Computed values

With HSE06@PBE, we obtain for W2MoO9 in Cmmm (+1% isotropic strain within the (010) plane) a calculated band gap of 1.81 eV.

Calculations on SnZnO2 in P4mm (at 2 gigapascals) with PBE+D3 yield a calculated band gap of 0.97 eV.

Experimentally, InAs (wurtzite, P63mc) has a band gap of 0.44 eV (nanostructure, 300 K, polarized photocurrent spectroscopy). Calculations on wurtzite InAs in P63mc with WC+SOC yield a calculated band gap of 0.00 eV.

Calculations on Hf2CoRu3Si4 in C222 (on the lattice of Hf2CoNi3Si4) with PBEsol yield a calculated band gap of 0.00 eV.

Calculations on CdSnO2 in P4mm with LDA yield a calculated band gap of 0.56 eV.

In the lab, Mg0.5Zn0.5O (alloy) shows a band gap of 4.5 eV (film, metastable solid solution). Calculations on ordered Mg0.5Zn0.5O in Cmmm with PBE yield a calculated band gap of 1.99 eV.

Calculations on LiGaSSe in P3m1 (with the lattice vectors of InGaSSe) with r2SCAN+rVV10 yield a calculated band gap of 0.00 eV.

Calculations on WSeTe in R3m with PBE yield a calculated band gap of 0.73 eV.